First-principles data

DFT-PBE gives the ordered Sc0.5Al0.5N(110) surface in P4/mmm, #123 (d_slab = 4.3 Å) a mean distance to the nearest neighbour of 2.053 Å, a distance between the film's outermost nuclei of 2.276 Å and a shortest distance between two atoms of 1.943 Å. DFT-PBEsol gives the (10-10) surface of CoCuSn2 in P-3m1 (13.8 Å film) a work function of 4.30 eV. DFT-PBEsol gives Cd4Te3S in P-43m an elastic Debye temperature of 170.0 K. DFT-PBE predicts that RuNiSnSi in Pmn21, #31 has a bulk modulus of 140 GPa. DFT-PBE predicts that a thin (110)-oriented layer of V2CB (~8 Å slab cut parallel to {100} of the cubic parent structure, with Ti occupying the outermost V sites) has a work function of 4.58 eV. As measured, bulk CrTaO4 (alloy, P42/mnm) has a band gap of 2.82 eV (UV-vis diffuse reflectance). hybrid DFT (HSE06) gives the chromium tantalate(110) surface in I41md, #109 (d_slab = 7.0 Å) a theoretical band gap of 3.59 eV. Measurements on MoS2 (P63/mmc) find an electron affinity of 4 eV. DFT (LDA) predicts that a two-dimensional crystal of 3R-molybdenum disulphide (3 ML) (remark: doubtful) has an electron affinity of 4.42 eV. DFT-PBE gives the L10 AuCu(110) surface (d_slab = 16.0 Å) (remark: doubtful: it includes the strain energy of another functional's geometry) a surface energy of 1.30 J/m².